DFT results

According to PBEsol, As4 W5 (space group I4/m) has a density of states within about 0.2 eV of the Fermi level of 0.397 states/eV per atom. At the PBEsol level, Fe1 Mn1 Ni9 Pt1 (space group P4mm) ((001) in-plane biaxial strain of -3.6%) shows a net moment of 0.93 μB/atom. According to LDA, rock-salt BaO (space group Fm-3m) (+4.5% shear strain between [001] and [110]) (remark: doubtful) has a hole mass (harmonic mean over directions) of 0.928 m_e. According to LDA, Al1 Mo2 Ta1 W2 (space group I4/mmm) has a density of states within about 0.4 eV of the Fermi level of 0.849 states/eV per atom. At the HSE06 level, Sn4HgS5 (space group R-3m) shows a theoretical band gap of 0.26 eV. At the LDA level, Au2 In1 Ni1 Pd1 (space group P3m1) shows a theoretical band gap of 0.00 eV. At the DSH level, Rb6H4ClF (space group C2/m) shows a theoretical band gap of 6.25 eV. According to PBEsol, TaVSi (space group P4/nmm) has a lowest optical phonon at the zone centre (negative if imaginary) of 106.8 cm⁻¹. At the N12 level, Hf2Pt3Si4 (space group P-3m1) shows a reflectance at 589 nm of 45.49 %, a refractive index at 589 nm of 3.616, an extinction coefficient at 589 nm of 2.286, a refractive index at 193 nm of 2.281 and an extinction coefficient at 193 nm of 2.042. At the TPSSh level, Cd3 Mg1 O6 Zn2 (space group Cm) shows a theoretical smallest direct gap of 1.199 eV. At the HSE06 level, Sr2RuFeO6 (space group C2/m) (+1% uniaxial strain along [100]) shows a largest spin moment on one atom of 4.146 μB, an energy relative to the unstrained cell of 0.919 meV/atom and a uniaxial stress, positive in tension of 2.448 GPa. According to r²SCAN+D3(BJ), Al1 Se1 (space group P6₃mc) (in the GaSe lattice) has an elastic constant C33 of 45.53 GPa, an elastic constant C44 of 11.35 GPa and a Poisson's ratio (Hill average) of 0.253. At the r2SCAN level, Co1 P2 W1 (space group P6₃/mmc) shows a volume of 13.1 Å³/atom. Experimentally, Ni3 Sb1 (Pmmn) has a volume of 13.02 Å³/atom (diffraction). According to PBEsol, Ni3 Sb1 (space group Pm3̄m) has a volume of 12.5 Å³/atom. At the PBEsol level, Co3 Ni4 Pd1 (space group C2/m) ((100) in-plane biaxial strain of +2%) shows a density of states within about 0.2 eV of the Fermi level of 1.226 states/eV per atom, a spin polarisation near the Fermi level of -74.30 %, a largest spin moment on one atom of 1.744 μB, an energy relative to the unstrained cell of 7.566 meV/atom and a mean in-plane stress, positive in tension of 5.150 GPa. According to r²SCAN+D3(BJ), C₂H₆Cl₂SO (space group P2₁) (at 4 GPa) has a lowest optical phonon at the zone centre (negative if imaginary) of 56.83 cm⁻¹.